First-principles data

| Compound | Symmetry | Case | Theory | Remark | Result | experiment |
|---|---|---|---|---|---|---|
| WMoSe4 | Pmma | - | DFT (LDA) | - | computed bandgap energy 0.72 eV | Mo0.5W0.5Se2 (monolayer, P63/mmc): optical gap 1.57 eV (monolayer, 300 K, photoluminescence) |
| GaAlS3 | C2/m | - | DFT-PBEsol | - | a 15.49 Å; length of lattice vector b 3.617 Å; cell length c 6.965 Å; ρ 3.365 g/cm³; ⟨d_NN⟩ 2.284 Å; β (conventional cell) 102.7 ° | - |
| L10 PdNi | - | - | DFT-PBEsol | - | mean density of states in a window of roughly ±0.4 eV centred on E_F 1.502 states/eV per atom; spin polarisation in the vicinity of the Fermi level -56.15 %; largest local magnetic moment (spin contribution) 0.766 μ_B; directionally averaged bare plasma frequency 7.082 eV; ħω_p,ab 7.090 eV; intraband plasma energy for polarisation parallel to the c axis 7.066 eV | - |
| β-magnesium chloride | - | - | r2SCAN+D3(BJ) | - | a 3.607 Å; cell length c 5.796 Å; ρ 2.421 g/cm³; ⟨d_NN⟩ 2.490 Å; average bond length from Cl to its 3 closest atoms 2.490 Å | a = 3.641, c = 5.927 Å (diffraction); MgCl2 (R-3m): density 2.4 g/cm³ |
| rhombohedral Ta3Zr2 | #166 | (0001) surface, 14.6 Å thick film | DFT (LDA) | doubtful: it includes the strain energy of another functional's geometry | γ_surf 2.12 J/m2 | - |
| trigonal Zr2HfN3 | #164 | - | DFT-PBEsol | - | a 3.204 Å; cell length c 7.866 Å; ρ 9.571 g/cm³; ⟨d_NN⟩ 2.252 Å; smallest interatomic separation 2.240 Å | - |
| YNbO4 | P21 | (100) surface, 5.1 Å film | SevenNet-0 (machine-learned potential) | - | γ_surf 0.78 J/m2 | - |
| CSi2 | P-3m1 | (10-10) surface, 5.5 Å film | DFT-PBEsol | - | mean density of states in a window of roughly ±0.2 eV centred on E_F 0.320 states/eV per atom | - |
| CsBSe3 | P21/c | (001) surface, 8.9 Å film | DFT-PBEsol | - | computed bandgap energy 1.65 eV | - |
| MoTe2 | P21/m | sheet, 3 layers | DFT-r2SCAN | - | electron work function 4.57 eV | MoTe2 (1T' (monoclinic), P21/m): work function 4.5 eV (film, UPS) |
| hexagonal Ru6MoW | #187 | - | WC | - | mean density of states in a window of roughly ±0.4 eV centred on E_F 0.940 states/eV per atom | - |
| tetragonal potassium tetrafluoropalladate(II) | #139 | - | DFT-PBE | - | mean density of states in a window of roughly ±0.2 eV centred on E_F 0.224 states/eV per atom | - |
| cubic RuAl3Sc4 | #229 | - | DFT-r2SCAN | - | θ_D from elastic constants 490.1 K | - |
| hexagonal Zr2Hf2CN3 | #187 | neutral antisite N on the C sublattice, 32-atom host supercell, chemical potentials taken from the elemental phases | RPBE | doubtful: it includes the strain energy of another functional's geometry | energy of formation -1.70 eV | - |
| monoclinic Cu5Au2 | #12 | - | EAM (force field) | doubtful: it relaxed to a cell whose proportions differ from the given one's by over 8% | atomic volume 12.9 Å3/atom | - |
| SbGaSe2Te | R3m | sheet, 2 layers | PBE+D3(BJ) | - | ⟨d_NN⟩ 2.762 Å; thickness t measured between outermost atomic centres 16.08 Å; mean layer spacing 9.465 Å | - |